First-principles data

PtPdSi in P-62m by DFT (PBEsol) => lattice parameter a 6.415 angstrom, unit-cell parameter c 3.584 angstrom, mass per unit volume 12.86 g/cm³, mean nearest-neighbor separation 2.439 angstrom, shortest interatomic distance 2.379 angstrom
GeSi5C5Sn in P3m1 by DFT (PBEsol) => lattice parameter a 3.226 angstrom, unit-cell parameter c 16.70 angstrom
CoFe6Mn in Amm2 by DFT (PBEsol) => lattice parameter a 3.943 angstrom, unit-cell parameter b 7.893 angstrom, unit-cell parameter c 5.568 angstrom
ordered Ge0.625Si0.375 in P3m1, antimony on the germanium site (Sb_Ge) (site 4 of 10), 3.33% Sb doping by r2SCAN meta-GGA => lattice parameter a 3.953 angstrom, unit-cell parameter c 25.91 angstrom, avg. dopant–NN distance (4 neighbors) 2.608 angstrom, ΔV/V (per-atom volumes) 1.076 %
Co4Fe5Ni in P4/mmm, copper on the iron site (Cu_Fe) (next to 8 Co), 10% Cu doping by DFT (PBEsol) => lattice parameter a 2.811 angstrom, unit-cell parameter c 13.85 angstrom, avg. dopant–NN distance (8 neighbors) 2.447 angstrom, ΔV/V (per-atom volumes) -0.303 %
2H-BaCoO3 in P63/mmc by DFT (PBEsol) => lattice parameter a 5.611 angstrom, unit-cell parameter c 4.707 angstrom, mass per unit volume 6.321 g/cm³, mean nearest-neighbor separation 2.054 angstrom, Co–neighbour distance averaged over the 6 closest atoms 1.865 angstrom [expt.: a = 5.645, c = 4.752 Å (BaNiO3 type, X-ray diffraction), density = 6.1 g/cm³ (BaNiO3 type)]
N4Ta3W in P-6m2, molybdenum on the tantalum site (Mo_Ta) (site 2 of 2), sublattice concentration 1/12 by r2SCAN meta-GGA => lattice parameter a 2.923 angstrom, unit-cell parameter c 11.49 angstrom, avg. dopant–NN distance (6 neighbors) 2.225 angstrom, ΔV/V (per-atom volumes) -0.399 %
NiSi, (001) slab, ca. 11 Å thick by DFT (PBEsol) => lattice parameter a 3.353 angstrom, unit-cell parameter b 5.117 angstrom, mean nearest-neighbor separation 2.260 angstrom, separation of the outermost nuclei along the surface normal 9.570 angstrom
ZrCo6Ge6 in P6/mmm by DFT (PBE) => lattice parameter a 5.067 angstrom, unit-cell parameter c 7.769 angstrom, mass per unit volume 8.465 g/cm³, mean nearest-neighbor separation 2.455 angstrom, shortest interatomic distance 2.430 angstrom [expt.: a = 5.061, c = 7.808 Å (diffraction), density = 8.45 g/cm³]
ordered Sn0.5Ge0.5 in P3m1, phosphorus on the germanium site (P_Ge) (site 2 of 3), sublattice concentration 1/12 by DFT (PBEsol) => lattice parameter a 4.334 angstrom, unit-cell parameter c 10.60 angstrom, avg. dopant–NN distance (4 neighbors) 2.560 angstrom, ΔV/V (per-atom volumes) -0.199 %
MgCdZnO3 in Imm2 by DFT (PBE) => lattice parameter a 3.373 angstrom, unit-cell parameter b 3.384 angstrom, unit-cell parameter c 14.42 angstrom
SnSi2CGe2 in P3m1, B substituting for Si (next to 1 C), under -2% of biaxial strain in the (0001) plane (on the ordered crystal's own axes), 12.5% B by DFT (PBEsol) => lattice parameter a 3.716 angstrom, unit-cell parameter c 9.306 angstrom, mean distance between the dopant and the closest atom 1.603 angstrom, ΔV/V (per-atom volumes) -0.980 %
ordered W0.5Mo0.5O3 in P4mm by DFT (PBEsol) => lattice parameter a 5.304 angstrom, unit-cell parameter c 3.963 angstrom, mass per unit volume 5.596 g/cm³, mean nearest-neighbor separation 1.817 angstrom, W–neighbour distance averaged over the 5 closest atoms 1.874 angstrom
Cd2Ni3Sn2 in C2/m by DFT (PBE) => lattice parameter a 12.24 angstrom, unit-cell parameter b 4.226 angstrom, unit-cell parameter c 5.120 angstrom, mass per unit volume 8.342 g/cm³, mean nearest-neighbor separation 2.582 angstrom, interaxial angle β in the conventional cell 106.4 °
ordered Ge0.5Si2.5N4 in Pm, gallium on the silicon site (Ga_Si) (site 4 of 5), sublattice concentration 1/10 by DFT (PBEsol) => lattice parameter a 7.738 angstrom, unit-cell parameter b 2.959 angstrom, unit-cell parameter c 7.746 angstrom, avg. dopant–NN distance (4 neighbors) 1.862 angstrom, ΔV/V (per-atom volumes) 2.280 %
Ga5Al2PAs6 in Cm by DFT (PBE) => lattice parameter a 6.988 angstrom, unit-cell parameter b 4.035 angstrom, unit-cell parameter c 23.18 angstrom
FeNiSi4 in R-3m by DFT (PBE) => lattice parameter a 3.807 angstrom, unit-cell parameter c 18.75 angstrom
Mn3Sn in P6_3/mmc by DFT (PBEsol) => lattice parameter a 5.367 angstrom, unit-cell parameter c 4.248 angstrom, mass per unit volume 8.886 g/cm³, mean nearest-neighbor separation 2.494 angstrom, shortest interatomic distance 2.429 angstrom
AlSe4V in P2/m by PBE+D3(BJ) => lattice parameter a 5.765 angstrom, unit-cell parameter b 3.396 angstrom, unit-cell parameter c 6.193 angstrom, mass per unit volume 5.394 g/cm³, mean nearest-neighbor separation 2.485 angstrom, interaxial angle β in the conventional cell 90.22 °
TiHfO4 in F-43m, Ga substituting for Hf, 1 in 4 by DFT (PBEsol) => lattice parameter a 8.570 angstrom, avg. dopant–NN distance (4 neighbors) 1.831 angstrom, ΔV/V (per-atom volumes) -2.490 %
HfVS4 in C2/m by PBE+D3(BJ) => lattice parameter a 12.69 angstrom, unit-cell parameter b 3.413 angstrom, unit-cell parameter c 5.926 angstrom, mass per unit volume 5.205 g/cm³, mean nearest-neighbor separation 2.413 angstrom, interaxial angle β in the conventional cell 117.3 °
B1 ClNa by r2SCAN meta-GGA => lattice parameter a 5.596 angstrom, mass per unit volume 2.215 g/cm³, mean nearest-neighbor separation 2.798 angstrom, Na–neighbour distance averaged over the 6 closest atoms 2.798 angstrom [expt.: a = 5.628 Å (rock salt, native rock salt, trace KCl), density = 2.163 g/cm³ (rocksalt, single crystal)]
Ba2NbO6Ti in P4/mmm, cesium on the barium site (Cs_Ba), sublattice concentration 1/6 by DFT (PBE) => lattice parameter a 4.114 angstrom, unit-cell parameter c 8.160 angstrom, avg. dopant–NN distance (12 neighbors) 2.959 angstrom, ΔV/V (per-atom volumes) 1.296 %
AgLi2Sn in F-43m by r2SCAN meta-GGA => lattice parameter a 6.534 angstrom [expt.: a = 6.552 Å (diffraction)]
In2SeS, sheet by DFT (PBEsol) => lattice parameter a 3.908 angstrom, separation of the outermost nuclei along the surface normal 5.246 angstrom
alpha-PbO2-type SnO2 in Pbcn, F substituting for O, 12.5% F by r2SCAN meta-GGA => lattice parameter a 4.817 angstrom, unit-cell parameter b 5.860 angstrom, unit-cell parameter c 5.355 angstrom, avg. dopant–NN distance (3 neighbors) 2.248 angstrom, ΔV/V (per-atom volumes) 6.142 %
face-centered cubic Pd, substitutional silver impurity (Ag_Pd), 6.25% Ag doping by DFT (PBEsol) => lattice parameter a 3.888 angstrom, avg. dopant–NN distance (12 neighbors) 2.761 angstrom, ΔV/V (per-atom volumes) 0.755 %
ordered Cd0.5Zn0.5Te in P3m1 by DFT (PBE) => lattice parameter a 4.510 angstrom, unit-cell parameter c 7.457 angstrom, mass per unit volume 5.475 g/cm³, mean nearest-neighbor separation 2.729 angstrom, shortest interatomic distance 2.681 angstrom
Ge in I4/mmm by DFT-LDA => lattice parameter a 6.887 angstrom, unit-cell parameter c 3.984 angstrom, mass per unit volume 5.105 g/cm³, mean nearest-neighbor separation 2.427 angstrom, shortest distance between non-H atoms 2.427 angstrom [expt.: Ge (α, Fd-3m): density = 5.32 g/cm³]
BFe in Cmcm, chromium on the iron site (Cr_Fe), 25% Cr doping by DFT (PBEsol) => lattice parameter a 2.851 angstrom, unit-cell parameter b 7.540 angstrom, unit-cell parameter c 2.941 angstrom, avg. dopant–NN distance (7 neighbors) 2.141 angstrom, ΔV/V (per-atom volumes) 1.973 %
ordered GaSe0.75S0.25 in P3m1 by r2SCAN+D3(BJ) => lattice parameter a 3.710 angstrom, unit-cell parameter c 31.84 angstrom
CuS in Cmcm, P substituting for S (5-fold site), 5.56% P by DFT-LDA => lattice parameter a 3.644 angstrom, unit-cell parameter b 6.503 angstrom, unit-cell parameter c 15.87 angstrom, avg. dopant–NN distance (5 neighbors) 2.181 angstrom, ΔV/V (per-atom volumes) 0.091 %